Q: What does r2SCAN meta-GGA give for trigonal C1 N4 O22 Pr10 Si6 (P3)?
A: The volume per atom is 13.7 Å3/atom.

Task: estimate the DFT (PBE) result for K2ZrF6 (C2/c).
Answer: volume per atom 15.3 Å3/atom
Experiment gives it a volume of 14.49 Å³/atom (295 K, diffraction).

Task: estimate the r2SCAN+U result for monoclinic O7 P2 V1 (P2₁).
Answer: volume per atom 12.6 Å3/atom
Experimentally, it has a volume of 12.38 Å³/atom (diffraction).

Task: estimate the r2SCAN+rVV10 result for triclinic Cu1 I6 Nb1 (P1).
Answer: volume per atom 35.0 Å3/atom

Task: estimate the r2SCAN meta-GGA result for monoclinic Al3 Te5 Tl1 (Cc).
Answer: volume per atom 35.9 Å3/atom

Task: estimate the r2SCAN meta-GGA result for monoclinic Ga2 In1 Os1 (Pc).
Answer: volume per atom 19.4 Å3/atom

Task: estimate the DFT (PBE) result for monoclinic Co1 F4 Li1 (P2₁/c).
Answer: volume per atom 11.3 Å3/atom
As measured, Co1 F4 Li1 (P21/c) has a volume of 10.61 Å³/atom (diffraction).

Task: estimate the r2SCAN+D4 result for tetragonal I2 Pt2 Te1 (I4̄m2).
Answer: volume per atom 30.5 Å3/atom

Q: What does r2SCAN meta-GGA give for rhombohedral Co7 Lu2 (R3̄m)?
A: The volume per atom is 13.8 Å3/atom.

Q: What does HSE06+D3 give for orthorhombic Pd1 S1 Se1 (P2₁2₁2₁)?
A: The volume per atom is 19.6 Å3/atom.

Task: estimate the r2SCAN+U result for monoclinic Co1 O4 Ti2 (C2/m).
Answer: volume per atom 11.2 Å3/atom

Task: estimate the r2SCAN+rVV10 result for tetragonal O1 Pb1 S2 Th1 (P4/nmm).
Answer: volume per atom 21.0 Å3/atom